First-principles data

cubic Li₂ZnSn (F-43m) was studied in r2SCAN+rVV10, where its density equals 4.93 g/cm³, its energy above competing phases equals -17 meV/atom, its cohesive energy equals 2.45 eV/atom and its states at Fermi level equals 0.02 per eV per atom.
orthorhombic calcium orthostannate (Pbam) was studied in HSE06 hybrid DFT, where its calculated least direct gap equals 4.57 eV and its calculated band gap with spin-orbit coupling equals 4.50 eV. In the lab, it shows a band gap of 5.05 eV.
tetragonal Rb₂(N₃)Br (I4/mmm) was studied in HSE06 hybrid DFT, where its calculated least direct gap equals 5.60 eV.
Within r2SCAN meta-GGA, orthorhombic Sc₂TiO₅ (Cmcm) is found to have an energy of formation of -3.66 eV/atom.
Within r2SCAN+rVV10, SrMg4Sb2Te2 (R-3m) is found to have a volume of 28.3 Å³/atom.
Within r2SCAN meta-GGA, Cd3Be(SCN)8 (P1) is found to have an energy of formation of 0.02 eV/atom.
tetragonal Lu₅YCu₄ (P4/m) was studied in r2SCAN meta-GGA, where its density equals 9.28 g/cm³, its energy above competing phases equals 68 meV/atom, its cohesive energy equals 4.29 eV/atom and its states at Fermi level equals 1.18 per eV per atom.
double perovskite Ba₂MgMoO₆ was studied in r2SCAN+rVV10 with independent particles and HSE06's gap, where absorption reaches 1 per μm (remark: by direct transitions alone, 0.32 eV above the indirect gap), where its photon energy at which absorption reaches 1 per μm equals 3.79 eV.
Within r2SCAN meta-GGA, LiGa2 (I4/mmm) is found to have a net moment of 0.00 μB/atom.
trigonal SrAlSi₂ (P-3m1) was studied in DFT (PBEsol), where its phonon-limited resistivity at 300 K equals 52.1 μΩ cm.
Within HSE06 hybrid DFT, tetragonal potassium dichloroiodate (P4/mmm) is found to have a calculated least direct gap of 2.18 eV.
thortveitite-type indium germanate was studied in r2SCAN meta-GGA, where its volume equals 13.0 Å³/atom. Measurements on it find a volume of 12.73 Å³/atom (300 K, diffraction).